Formula & Space group & Case & Theory & Remark & Calculated VBM–CBM gap [eV] & expt. \\
\hline
ZrSi5C6 & P3m1, no. 156 & - & GGA-PBE & - & 0.94 & - \\
AlTlPAs & Pmn21, no. 31 & - & TPSS & doubtful: so small a gap may close between the k-points & 0.08 & - \\
cubic perovskite barium titanate & - & at 4 GPa & GGA-PBEsol & - & 1.76 & BaTiO3 (Pm-3m) at ambient pressure: band gap = 3.41 eV (thermal gap from high-temperature equilibrium conductivity (above 600 C), conductivity minimum vs PO2) \\
SnSSe & Cm, no. 8 & -2% biaxial strain in the (001) plane & r2SCAN+D3(BJ) & - & 0.92 & SnSSe (alloy, P-3m1): band gap = 1.59 eV (nanostructure, diffuse reflectance) \\